## CuSbSn (F-43m)
PET-OMAD-S (machine-learned potential) results
shear modulus (Hill average): 8.13 GPa
Young's modulus (Hill average): 23.50 GPa
elastic constant C11: 112.0 GPa
elastic constant C12: 52.45 GPa
elastic constant C44: 1.98 GPa
Poisson's ratio (Hill average): 0.446

## SnCl$_{2}$ (C2/m), (100) plane strained biaxially by +1.2%
DFT (LDA) results
remark: without LO-TO splitting
highest zone-center phonon: 237 cm-1

## Sn3GeO8 (P-4m2)
WC results
calculated band gap: 1.0 eV

## ordered In$_{0.75}$Al$_{0.25}$N (Cm)
SCAN0 results
calculated band gap: 1.9 eV

## Al3P2As (P3m1), at 3 GPa
DFT (r2SCAN) results
change in volume: -3.211 %

## Zr$_{3}$AlC (Pm$\bar{3}$m)
DFT-PBEsol results
Drude plasma energy (mean over directions): 3.447 eV
resistivity times mean free path, ρλ (mean over directions): 18.33 10⁻¹⁶ Ω m²
Poisson's ratio (Hill average): 0.254
longitudinal speed of sound in a polycrystal: 6.702 km/s
transverse speed of sound in a polycrystal: 3.849 km/s
elastic Debye temperature: 485.6 K

## Sc$_{6}$Pd$_{3}$LiAg$_{2}$ (Immm)
DFT-PBEsol results
bulk modulus: 97 GPa

## CuCd$_{2}$GaSe$_{4}$ (I$\bar{4}$), (110) plane strained biaxially by -1.2%
hybrid DFT (HSE06) results
remark: without LO-TO splitting
highest zone-center phonon: 249 cm-1

## Bi$_{2}$VSbO$_{8}$ (I$\bar{4}$), pressure: 10 GPa
CHGNet 0.3.0 (machine-learned potential) results
volume: 13 Å³/atom

## Mg$_{2}$ZnCd$_{3}$Se$_{3}$Te$_{3}$ (Cm)
hybrid DFT (HSE06) results
remark: without LO-TO splitting
highest zone-center phonon: 243 cm-1

## In$_{2}$S$_{3}$ (R$\bar{3}$c)
hybrid DFT (HSE06) results
calculated smallest direct gap: 1.687 eV
measured: In2S3 (β, I41/amd): smallest direct gap = 2.03 eV (300 K, optical)

## Bi$_{2}$Te$_{3}$ (Pnma)
r2SCAN+D3(BJ) results
density: 7.572 g/cm³
mean distance to the nearest neighbour: 2.976 Å
lattice constant a: 13.12 Å
lattice constant b: 4.348 Å
lattice constant c: 12.31 Å
mean distance from Te to its nearest neighbour: 2.987 Å
measured: Bi2Te3 (tellurobismuthite, Bi2Te2S type, R-3m): density = 7.862 g/cm³ (298 K, X-ray diffraction)

## Cd$_{2}$HgS$_{2}$Te (Imm2), (010) plane strained biaxially by +3%
DFT (LDA) results
energy relative to the unstrained cell: 13.13 meV/atom
mean in-plane stress, positive in tension: 2.556 GPa

## thortveitite-type In$_{2}$Si$_{2}$O$_{7}$
PET-OMAD-S (machine-learned potential) results
volume: 12 Å³/atom
measured: volume = 11.89 Å³/atom (300 K, diffraction)

## TiSiC$_{2}$ (P$\bar{4}$m2)
DFT (LDA) results
calculated smallest direct gap: 0.300 eV

## FeNbF6 (Fm-3m), +1% biaxial strain in the (001) plane
DFT-PBEsol results
density of states within about 0.2 eV of the Fermi level: 0.618 states/eV per atom
spin polarisation near the Fermi level: -100 %
largest spin moment on one atom: 3.440 μB
energy relative to the unstrained cell: 2.007 meV/atom
mean in-plane stress, positive in tension: 1.859 GPa

## Nd2PSb (P4/mmm), on the lattice of La2PSb
MACE-MPA-0 (machine-learned potential) results
remark: without LO-TO splitting
highest zone-center phonon: 137 cm-1

## Na$_{2}$HgSiS$_{2}$Se$_{2}$ (C2)
DFT-PBEsol results
lowest optical phonon at the zone centre (negative if imaginary): 47.34 cm⁻¹
mean electronic relative permittivity: 6.450
long-wavelength refractive index (mean over directions): 2.540

## Cu$_{5}$Ni (P4/mmm)
DFT-PBEsol results
lowest optical phonon at the zone centre (negative if imaginary): 95.62 cm⁻¹

## NaCaLuH6 (P-6), at 10 GPa
PBEsol+D3(BJ) results
lowest optical phonon at the zone centre (negative if imaginary): 104.0 cm⁻¹

## TiRu$_{2}$P$_{2}$ (I4/mmm), fixed ScRu$_{2}$P$_{2}$ cell
rSCAN results
density of states within about 0.2 eV of the Fermi level: 0.550 states/eV per atom

## chalcopyrite CuGaTe$_{2}$
r2SCAN+SOC results
calculated band gap: 0.5 eV
measured: band gap = 1.24 eV (300 K, p-type)

## CuBi$_{2}$CrO$_{6}$ (C2/m)
optB88-vdW results
remark: doubtful: it includes the strain energy of another functional's geometry
formation energy: -1.5 eV/atom

## ordered BeS$_{0.2}$Se$_{0.8}$ (R3m)
DFT (r2SCAN) results
electron effective mass: 0.35 m_e

## Rb2I2BrCl (Cm), 1 + 1 superlattice
DFT (r2SCAN) results
mean distance from Cl to its 6 nearest neighbours: 3.331 Å
mean distance from Br to its 6 nearest neighbours: 3.358 Å

## Ga$_{4}$B$_{2}$As$_{3}$Sb$_{3}$ (P3m1), (0001) plane strained biaxially by +1.5%
DFT (r2SCAN) results
strain normal to the (0001) plane: -0.579 %

## Zn3GaN4 (P-43m)
hybrid DFT (HSE06) results
volume: 12 Å³/atom

## Rh$_{3}$Sn (Pm$\bar{3}$m)
DFT-PBEsol results
resistivity at 300 K: 24 μΩ cm

## ScAl$_{2}$N$_{3}$ (P3m1), pressure: 8 GPa
DFT (r2SCAN) results
volume: 11 Å³/atom

## Ta2PtTi3 (R-3m)
DFT (LDA) results
density of states within about 0.2 eV of the Fermi level: 0.730 states/eV per atom

## AgZn$_{2}$InO$_{4}$ (I$\bar{4}$2m), -3% strain along the [110] axis, no transverse cell relaxation
DFT-PBEsol results
remark: without LO-TO splitting
highest zone-center phonon: 573 cm-1

## Cs4KCuO2Te (P4/mmm)
r2SCAN+D4 results
electron effective mass: 0.49 m_e